1. Cr₈Al (C2/m, #12), using the V₈Al cell parameters: DFT (r2SCAN) DOS within ~0.2 eV of E_F 0.861 states/eV per atom
2. CrMg₆ (Fm3̄m, #225): hybrid DFT (HSE06) (remark: not the ground state) DOS within ~0.2 eV of E_F 0.315 states/eV per atom, highest spin moment of any atom 3.989 μ_B
3. Ti₂Au₄Cd₃ (P3̄m1, #164): DFT (r2SCAN) calculated density 12.45 g/cm3, average nearest-neighbor distance 2.826 Å, unit cell dimension a 4.634 Å, c lattice constant 8.755 Å, mean distance between the titanium site and the 14 closest atoms 3.048 Å
4. YPt₃B₂ (P6/mmm, #191): MACE-MPA-0 (machine-learned potential) frequency of the lowest Γ-point optical mode (negative values denote imaginary frequencies) -33.47 cm-1
5. W₂Ti₃C₅ (R3̄m, #166): PET-OMat-S (machine-learned potential) ΔH_f -0.49 eV per atom
6. MnFe₄Pd₂Ni (P4/mmm, #123): DFT (r2SCAN) total magnetic moment per atom 2.12 μB per atom
7. Ga₃AlN₃P (R3m, #160), -1% (0001) biaxial strain: DFT-PBEsol strain energy 2.923 meV/atom, mean in-plane stress σ_∥ (positive = tensile) -3.515 GPa
8. BaGe (P1̄, #2): DFT-PBEsol V/N 29.6 A^3/atom; vs observed: BaGe (Cmcm): volume = 32.45 Å³/atom (diffraction)
9. WAu₇ (I4/mmm, #139): DFT-PBEsol V/N 16.8 A^3/atom
10. Mo₃Pt₅ (Pmm2, #25), uniaxially strained by +3.6% along [100]: DFT (r2SCAN) V/N 15.5 A^3/atom
11. AuSe₂Br₆ (P1̄, #2), pressurized to 1 GPa: r2SCAN+D3(BJ) DOS within ~0.2 eV of E_F 0.314 states/eV per atom
12. Pt3Al (Pmmn): OFR2 (remark: doubtful: it includes the strain energy of another functional's geometry) ΔH_f -0.56 eV per atom; vs observed: Pt3Al (P4/mbm): formation enthalpy = -280 kJ/mol (quoted from the de Boer 1988 and Pretorius 1991 compilations)
13. In₂SbTe₃ (P3̄m1, #164): rev-vdW-DF2 DOS within ~0.4 eV of E_F 0.334 states/eV per atom
14. C₂₄H₁₆S₂ (P2₁/c, #14), pressurized to 2 GPa: DFT (LDA) electron effective mass 2.14 mₑ
15. Cs₃InF₆ (I4/mmm, #139), using the Cs₃TlF₆ cell parameters: DFT (r2SCAN) threshold energy for strong absorption (10 per micrometer) 6.964 eV, 589 nm reflectivity 3.874 %, real refractive index (589 nm) 1.490, k at 589 nm 0.000, real refractive index (193 nm) 1.718, k at 193 nm 0.078
16. LuScCu₂O₂Se₂ (P4mm, #99), uniaxially strained by -4.5% along [110]: LDA+U V/N 14.2 A^3/atom